W3Te4, (10-11) film, about 14 Å thick, with Se for the outermost Te / TASK / work function 4.71 eV
La2Zn4Ga3Sn (space group P-4m2), neutral B interstitial, 30-atom cell, from the pure elements / DFT (r2SCAN) / formation energy 2.79 eV
Y2ScZn (space group P4mm), (110) surface, 12.1 Å film / r2SCAN+SOC / density of states within about 0.2 eV of the Fermi level 1.393 states/eV per atom
MnFePtNi₃ (space group #99), (110) surface, 5.6 Å thick layer / hybrid DFT (HSE06) / density of states within about 0.2 eV of the Fermi level 0.273 states/eV per atom / spin polarisation near the Fermi level -28.74 % / largest spin moment on one atom 4.237 μB
TaNb₂MoCo₈ (space group #115), Hf_{Nb} defect, 1-in-4 replacement / DFT-PBEsol / substitution energy -0.51 eV
Hf2Ge (space group I4/mcm) / DFT-PBEsol / volume 18.8 Å³ per atom
CuIn₂Se₃Cl (space group #1), V_{Cu}⁰ defect, supercell size: 35 atoms, reference: pure elements / hybrid DFT (HSE06) (remark: doubtful: it includes the strain energy of another functional's geometry) / formation energy 1.72 eV
RuNiCuAl₂ (space group #107), (110) surface, 6.3 Å thick layer / DFT-PBEsol / density of states within about 0.2 eV of the Fermi level 0.584 states/eV per atom
Zr₈Al₄CN₃ (space group #164), F_{N} defect (site 2 of 2), 1-in-9 replacement / hybrid DFT (HSE06) / substitution energy 1.32 eV
barium fluosilicate (space group #225) / rev-vdW-DF2 / formation energy -3.48 eV per atom [experiment: BaSiF6 (R-3m): formation enthalpy = -2952 kJ/mol, or -3.825 eV/atom (standard-value table reproduced from Lange's Handbook)]
ScAlO3 perovskite (space group Pnma), (100) surface, 7.8 Å film / DFT (r2SCAN) / surface energy 1.85 J/m²
InBiO₄ (space group #13), V_{O}⁰ defect (next to 2 Bi and 1 In), 24-atom supercell / B3LYP / calculated widest gap near the Fermi level 1.882 eV / calculated gap between filled and empty levels 1.882 eV
KC₂N₂Br (space group #12) / DFT-PBEsol / volume 24.2 Å³ per atom
wolframite-type MgMoO4 (space group P2/c), P substituting for O (next to 1 Mg and 2 Mo), 6.25% P / DFT-PBEsol / net spin moment of the cell 0.999 μB / largest spin moment on one atom 0.377 μB
Ti₂NAs (space group #160) / DFT-PBEsol / elastic Debye temperature 643.4 K
Mn₂Rh₃Ge (space group #164), Mn_{Rh}⁰ defect (next to 2 Ge and 6 Mn), 36-atom supercell / DFT-PBEsol / density of states within about 0.4 eV of the Fermi level 0.462 states/eV per atom / spin polarisation near the Fermi level 57.53 % / net spin moment of the cell 51.97 μB / largest spin moment on one atom 3.633 μB
Sc₈P₂As₂Bi₃Sb (space group #12) / PET-OMat-S (machine-learned potential) / shear modulus (Hill average) 35.17 GPa / Young's modulus (Hill average) 90.72 GPa / highest zone-centre vibration of the computed cell 283.3 cm⁻¹ / energy of mixing from Sc4PAsBi2 and Sc4PAsSb2 in the Imma structure -6.715 meV/atom / Poisson's ratio (Hill average) 0.290 / longitudinal speed of sound in a polycrystal 4.484 km/s
Bi3SbS6, (110) film, about 8 Å thick (on the ordered crystal's own axes), with Se for the outermost S / DFT-PBEsol / mean distance to the nearest neighbour 2.650 Å / height between the outermost atoms 6.998 Å / distance from a replaced site to the nearest atom of the rest of the film 2.623 Å
Y₄AlCl₅ (space group #12), (010) surface, 5.6 Å thick layer / r2SCAN+D3(BJ)-ATM / work function 3.02 eV
Mg2SnGeN4 (space group Pmn21), In substituting for Sn, 1 in 4 / DFT (r2SCAN) / lattice constant a 6.514 Å / lattice constant b 5.880 Å / lattice constant c 5.356 Å / mean distance from the doped site to its 4 nearest neighbours 2.152 Å / change in volume per atom 0.653 %
InGaAl₂Se₆ (space group #8) / rev-vdW-DF2 / volume 24.8 Å³ per atom
AgCNS (space group Pnnm), Cd substituting for Ag, 1 in 8 / DFT-PBEsol / substitution energy 0.79 eV
Sc₂FeCo₃, (10-10) film, thickness: approx. 8 Å, indexing: ordered cell, substitution: Zr for outermost Sc / hybrid DFT (HSE06) / density of states within about 0.2 eV of the Fermi level 0.420 states/eV per atom / spin polarisation near the Fermi level 5.38 % / largest spin moment on one atom 2.933 μB
sodium nickel dioxide (space group #59), (100) surface, 5.6 Å thick layer / hybrid DFT (HSE06) / electron affinity 3.47 eV
Fr2PtH2 (space group I4/mmm) / DFT-PBEsol / formation energy -0.24 eV per atom
CsAgCl3 (space group I4/mmm), Rb substituting for Cs, 1 in 6 / DFT-PBEsol / substitution energy 0.19 eV
CdZn5Te6 (space group R3), neutral Te vacancy (site 3 of 4), 24-atom cell / hybrid DFT (HSE06) / calculated widest gap near the Fermi level 2.163 eV / calculated gap between filled and empty levels 2.163 eV
Zr₅Te₆ (space group #164), Ti_{Zr} defect (site 4 of 4), 1-in-15 replacement / DFT (r2SCAN) / density of states within about 0.4 eV of the Fermi level 0.574 states/eV per atom
CsKAgSb (space group #11), Ge_{Sb} defect, 1-in-8 replacement / SevenNet-l3i5 (machine-learned potential) (remark: doubtful: it relaxed to a cell whose proportions differ from the given one's by over 8%) / substitution energy 1.52 eV
spinel ZnGa2O4 (space group Fd-3m), Ti substituting for Zn, 25% Ti / revM06 (remark: doubtful: the moment doesn't fit the electron count, so bands are partly filled on this k-mesh) / calculated widest gap near the Fermi level 3.926 eV / calculated gap between filled and empty levels 0.000 eV / net spin moment of the cell 1.75 μB / largest spin moment on one atom 1.511 μB
Ba₂AuN (space group #160), (11-20) surface, 4.0 Å thick layer / PBEsol+D3(BJ) / electron affinity 1.10 eV
LaRu₂GeP (space group #107), V_{Ru}⁰ defect, 25-atom supercell / hybrid DFT (HSE06) / density of states within about 0.4 eV of the Fermi level 0.357 states/eV per atom